First-principles data

1. wolframite-type ScTaO4, Y_Sc defect, 1 in 4: DFT-r2SCAN unit-cell edge length a 4.878 Å, b-axis lattice constant 5.696 Å, c-axis lattice parameter 5.155 Å, average nearest-neighbor distance at the 6-coordinate dopant site 2.242 Å, lattice volume change on a per-atom basis 2.411 %
2. Y2VAsO8 in No. 119: DFT-HSE06 unit-cell edge length a 7.095 Å, c-axis lattice parameter 6.284 Å, ρ 4.532 g/cm³, average nearest-neighbor distance ⟨d_NN⟩ 1.796 Å, mean Y–neighbor distance (8 nearest neighbors) 2.363 Å
3. Be17Zr2 in No. 166, Na_Zr defect, 1 in 4: DFT-r2SCAN unit-cell edge length a 7.535 Å, c-axis lattice parameter 11.01 Å, average nearest-neighbor distance at the 19-coordinate dopant site 2.809 Å, lattice volume change on a per-atom basis 0.981 %
4. Ca2CuGa3Al4 in P-4m2: DFT-r2SCAN unit-cell edge length a 4.177 Å, c-axis lattice parameter 11.01 Å
5. SnGe7 in No. 12, In_Sn defect, 1 in 4: DFT-r2SCAN unit-cell edge length a 14.21 Å, b-axis lattice constant 8.177 Å, c-axis lattice parameter 7.102 Å, average nearest-neighbor distance at the 4-coordinate dopant site 2.589 Å, lattice volume change on a per-atom basis -0.042 %
6. HfNi4Au in No. 216: DFT-r2SCAN unit-cell edge length a 6.749 Å
7. IrCoNi2Al4 in No. 107: DFT-r2SCAN unit-cell edge length a 4.002 Å, c-axis lattice parameter 12.14 Å, ρ 8.139 g/cm³, average nearest-neighbor distance ⟨d_NN⟩ 2.468 Å, minimum interatomic distance 2.445 Å
8. Ti4ZnInN2 in No. 187, S_N defect, 1 in 8: DFT-r2SCAN unit-cell edge length a 3.077 Å, c-axis lattice parameter 13.71 Å, average nearest-neighbor distance at the 6-coordinate dopant site 2.266 Å, lattice volume change on a per-atom basis 2.907 %
9. rock-salt ZrC in No. 225: DFT-r2SCAN unit-cell edge length a 4.711 Å; vs experiment: a = 4.7 Å
10. GdZnPO in R-3m: DFT-PBEsol unit-cell edge length a 3.879 Å, c-axis lattice parameter 30.16 Å, ρ 6.835 g/cm³, average nearest-neighbor distance ⟨d_NN⟩ 2.317 Å, minimum interatomic distance 2.274 Å; vs experiment: a = 3.918, c = 30.531 Å (single crystal, 300 K, single-crystal X-ray diffraction)
11. Ca2MoO5 in No. 5, Cd_Ca defect, 1 in 8: DFT-HSE06 unit-cell edge length a 10.55 Å, b-axis lattice constant 4.298 Å, c-axis lattice parameter 6.431 Å, average nearest-neighbor distance at the 6-coordinate dopant site 2.391 Å, lattice volume change on a per-atom basis -0.524 %
12. Ta2W5 in No. 166, Mo_W defect (next to 4 Ta and 4 W), 1 in 20: DFT-r2SCAN unit-cell edge length a 4.521 Å, c-axis lattice parameter 19.43 Å, average nearest-neighbor distance at the 8-coordinate dopant site 2.758 Å, lattice volume change on a per-atom basis -0.042 %
13. Ta3NbP4 in No. 44: DFT-r2SCAN unit-cell edge length a 3.320 Å, b-axis lattice constant 13.27 Å, c-axis lattice parameter 5.751 Å, ρ 9.953 g/cm³, average nearest-neighbor distance ⟨d_NN⟩ 2.533 Å, minimum interatomic distance 2.532 Å
14. Ca2Bi2Se5 in No. 164, Cd_Bi defect, 1 in 8: r²SCAN+D3(BJ) unit-cell edge length a 4.143 Å, c-axis lattice parameter 16.42 Å, average nearest-neighbor distance at the 6-coordinate dopant site 2.898 Å, lattice volume change on a per-atom basis -1.910 %
15. delafossite AgAlO2 in R-3m, Au substituting for Ag, 1 in 7: DFT-r2SCAN unit-cell edge length a 2.882 Å, c-axis lattice parameter 18.38 Å, average nearest-neighbor distance at the 2-coordinate dopant site 2.059 Å, lattice volume change on a per-atom basis 0.207 %
16. AgCu5 in No. 65: DFT-r2SCAN unit-cell edge length a 3.683 Å, b-axis lattice constant 10.98 Å, c-axis lattice parameter 3.692 Å, ρ 9.466 g/cm³, average nearest-neighbor distance ⟨d_NN⟩ 2.541 Å, minimum interatomic distance 2.507 Å